Crystal	Symmetry	System	Functional	Remark	Result	measured
In₂PSb	P4̄m2	-	HSE03+SOC	doubtful: the k-points may have missed a band edge, or a crossing of bands	theoretical band gap 0.2 eV	-
lead scandium tantalate (Pb₂ScTaO₆)	Pmm2	-	PBE	-	enthalpy of formation -2.4 eV per atom	-
Sc₂SnHfO₆	R3̄	pressurized to 3 GPa	r2SCAN+rVV10	doubtful	conduction-band effective mass 1.05 m_e	-
GeC3O8	C2	-	PBEsol	-	directionally averaged hole effective mass (harmonic mean) 2.056 m_e	-
Ba₂ZrTiO₆	P4/mmm	-	r2SCAN+D3(BJ)-ATM	-	theoretical band gap 2.7 eV	Ba2ZrTiO6 (alloy, Pm-3m): band gap = 3.3 eV (diffuse reflectance)
V₂InC	P6₃/mmc	uniaxially strained by +3% along [11̄00]	rSCAN	-	DOS within ~0.2 eV of E_F 0.676 states/eV per atom	-
GaNi₂Al	Fm3̄m	-	vdW-DF-cx	-	lowest optical-branch frequency at the BZ center (negative for an imaginary mode) 160.8 1/cm	-
CaMgAsI	Pmm2	-	HSE06	-	theoretical band gap 1.8 eV	-
ε-iron	-	uniaxially strained by +1.5% along [112̄0]	EAM (force field)	-	lowest optical-branch frequency at the BZ center (negative for an imaginary mode) 111.8 1/cm	-
AlB₂N₃	Cm	-	LDA	-	conduction-band effective mass 1.32 m_e	-
beta-manganese dioxide	-	-	LDA+U	-	highest spin magnetic moment among all atomic sites 2.485 μB	ordered moment = 2.34 μB (for Mn)
SiPbN2F2	Cmmm	-	r2SCAN	doubtful	DOS within ~0.2 eV of E_F 0.092 states/eV per atom	-
2H-silicon carbide	-	hexagonal wurtzite as starting point	GFN1-xTB (tight binding)	-	energy per atom referenced to the Pmma structure -538.8 meV/atom	-
Mg₂HfSiO₆	R3	-	PBE	-	conduction-band effective mass 0.48 m_e	-
Pb₂NiZn₇O₁₀	P3m1	-	PBE+U	-	enthalpy of formation -1.5 eV per atom	-
MnNi₂Sn₃O₉	C2/c	-	r2SCAN	-	magnetic moment per atom 0.0 μB per atom	-
tantala (Ta₂O₅)	Pbam	under biaxial strain of +1.2% in the (010) plane	LDA	-	a 5.706 Å; cell length b 11.62 Å; unit-cell parameter c 3.576 Å; volumetric mass density 6.192 g/cm³; mean nearest-neighbor separation 1.857 Å; smallest first-neighbour distance of tantalum 1.815 Å	unstrained Ta2O5 (phase not stated): density = 8.2 g/cm³ (given as specific gravity)
KCu₃O₂	R3̄m	-	PBEsol	-	directionally averaged hole effective mass (harmonic mean) 3.236 m_e	-
M'-type yttrium tantalate	-	pressurized to 7.5 GPa	PBE	-	atomic volume 12 Å^3/atom	YTaO4 (P2/c) at ambient pressure: volume = 12.25 Å³/atom (diffraction)
CdZnS₂	Cm	uniaxially strained by +1% along [001]	PBEsol	-	conduction-band effective mass 0.14 m_e	-
B6N3AsP2	Cm	+3% biaxial strain in the (001) plane, other dimensions held	GFN1-xTB (tight binding)	-	theoretical minimum direct band gap 1.174 eV	-
Li₂TaNbO₆	R3̄	-	PW91	-	directionally averaged hole effective mass (harmonic mean) 1.905 m_e	-
Ta₄V₃C₇	R3̄m	under +4.5% shear between [11̄00] and [0001]	PET-MAD-S 1.6 (machine-learned potential)	-	ΔE vs. the undeformed cell 12.32 meV/atom; stress in shear 8.632 GPa	-
BaAlGeH	P3m1	-1.5% uniaxial strain along [0001]	PBE0@PBE	-	theoretical minimum direct band gap 2.161 eV	-